First-principles data

Compound  Symmetry  System  experiment  Method  Volume per atom [Å³ per atom]
tetragonal MnAu₂  #139  -  -  SCAN+rVV10  16.2
tetragonal Y₂ScZn  #99  -  -  HSEsol  25.5
Y3PdZn2  P-3m1  -  -  r²SCAN  22.2
cubic Fe₂Ni  #227  -  -  optB86b-vdW  11.4
tetragonal RbKLi₂Te₂  #99  -  -  GAM  33.5
tetragonal Rh₂PdAuNi₄Ge₄  #107  +0.8% isotropic strain within the (001) plane  -  HSEsol  13.0
tetragonal MgWRh₂  #123  +4.5% isotropic strain within the (100) plane  -  WC  15.8
orthorhombic CSe  #62  -  -  HSE06+D3  32.9
ZnTe  F-43m  -  volume 28.08 Å³/atom (diffraction)  PET-OMAD-S (machine-learned potential)  28.0
tetragonal CdAs₂  #98  -  -  LDA  24.1
cubic Cs₂Pt  #225  -  -  r²SCAN  45.1
tetragonal LiAlO₂  #122  -  LiAlO2 (P41212): volume 10.43 Å³/atom (345 K, diffraction)  MACE-MPA-0 (machine-learned potential)  10.5